DFT results

Calculations on Mg2LiCuV2O8 in Amm2 with PET-MAD-S 1.6 (machine-learned potential) yield a volume of 10.8 Å³/atom.
Calculations on Pb4Zr3O10 (lead zirconium oxide) in I4/mmm with vdW-DF-C09 yield a volume of 14.8 Å³/atom.
Calculations on H in Pa-3 (at 3 GPa) with HSE06+D3 (remark: doubtful: two programs disagree under rVV10) yield a volume of 6.8 Å³/atom.
Calculations on GaAl4N2As3 in I-4m2 with DFT-PBEsol yield a volume of 16.8 Å³/atom.
With DFT (LDA), we obtain for MgCo2P2 (magnesium cobalt phosphide) in I4/mmm a volume of 12.2 Å³/atom.
Calculations on intermetallic Pd4SnBi in F-43m with rev-vdW-DF2 yield a volume of 18.5 Å³/atom.
With DFT-PBEsol, we obtain for OsPd5 in Cmmm a volume of 14.4 Å³/atom.
With DFT-PBEsol, we obtain for Zr3C2 (zirconium carbide) in P-3m1 ((11-20) biaxial strain, ε = -1.5%) a volume of 14.9 Å³/atom.
With DFT-HSE06, we obtain for ZrOTe in P4/nmm a volume of 20.8 Å³/atom.
With SevenNet-l3i5 (machine-learned potential), we obtain for Rh2NiSb (rhodium nickel antimonide) in I4/mmm a volume of 14.9 Å³/atom.
With PET-MAD-S 1.6 (machine-learned potential), we obtain for ZnCdI4 in P2221 a volume of 40.6 Å³/atom.
As measured, InVO4 (Cmcm) has a volume of 13.53 Å³/atom (diffraction). Calculations on InVO4 (indium vanadium oxide) in I4_1/amd with r2SCAN+D3(BJ)-ATM yield a volume of 12.2 Å³/atom.
Calculations on HgCd4SeTe4 in R3m with DFT-r2SCAN yield a volume of 34.0 Å³/atom.
With DFT-PBEsol, we obtain for ScHf2Ir3 in P4/mmm a volume of 16.8 Å³/atom.
With rVV10, we obtain for CdSn2I6 (cadmium tin iodide) in C2/m (-0.5% [100] uniaxial strain) a volume of 39.8 Å³/atom.
With DFT-PBEsol, we obtain for intermetallic TaNbPt2 in C2/m ((001) biaxial strain, ε = +0.8%) a volume of 16.1 Å³/atom.
Calculations on Sr2IrPtC2 in Pmmm with DFT-PBEsol yield a volume of 19.4 Å³/atom.
With DFT-r2SCAN, we obtain for Na2SnCl5F in Cm a volume of 23.5 Å³/atom.
With DFT-HSE06, we obtain for intermetallic PdAg7 in Fm-3m a volume of 17.3 Å³/atom.
With PET-OMAD-S (machine-learned potential), we obtain for Al5PSb4 in I-4 a volume of 27.1 Å³/atom.
With DFT-HSE06, we obtain for Ba2CuO3 (barium copper oxide) in Immm ((001) biaxial strain, ε = -1.5%) a volume of 16.7 Å³/atom.
Measurements on unstrained GaTe (C2/m) find a volume of 29.94 Å³/atom (diffraction). Calculations on hexagonal GaTe (+2.4% [1-100] uniaxial strain) with HSE06+D3 yield a volume of 31.5 Å³/atom.
With DFT-PBEsol, we obtain for NaLi3Be2Te4 (sodium lithium beryllium telluride) in Cm a volume of 22.3 Å³/atom.
With DFT-PBEsol, we obtain for Zn3S2Se in P3m1 a volume of 20.3 Å³/atom.